{"compound": "KMg(SO₄)F", "space_group": "P6₃", "method": "r2SCAN", "magnetic moment [μB per atom]": 0.0}
{"compound": "RbZn4As3", "space_group": "R-3m", "method": "r2SCAN+rVV10", "ΔEf [eV atom⁻¹]": -0.4}
{"compound": "SnWO4", "space_group": "Cc", "method": "HSE06", "calculated band gap [eV]": 1.7, "expt.": "SnWO4 (β, P213): optical gap = 2.91 eV (powder, microcubes)"}
{"compound": "MgPdS2Cl2", "space_group": "P-3m1", "method": "optB86b-vdW", "magnetic moment [μB per atom]": 0.0}
{"compound": "CuCdTeI", "space_group": "P3m1", "method": "HSE06", "calculated band gap [eV]": 1.9}
{"compound": "lead chlorobromide", "space_group": "F4̄3m", "method": "r2SCAN", "V/N [Å^3/atom]": 31}
{"compound": "Cs₂TeSe₂", "space_group": "Imm2", "system": "gap: HSE06, wavelength: 589, thickness: 500", "method": "r2SCAN+rVV10 with independent particles and HSE06's gap, where absorption reaches 1 per μm", "remark": "by direct transitions alone, 1.20 eV above the indirect gap", "absorption onset (α = 1 μm⁻¹) [eV]": 2.62}
{"compound": "Eu₂Os₃B₅", "space_group": "C2", "method": "r2SCAN", "V/N [Å^3/atom]": 14, "expt.": "volume = 14.34 Å³/atom (diffraction)"}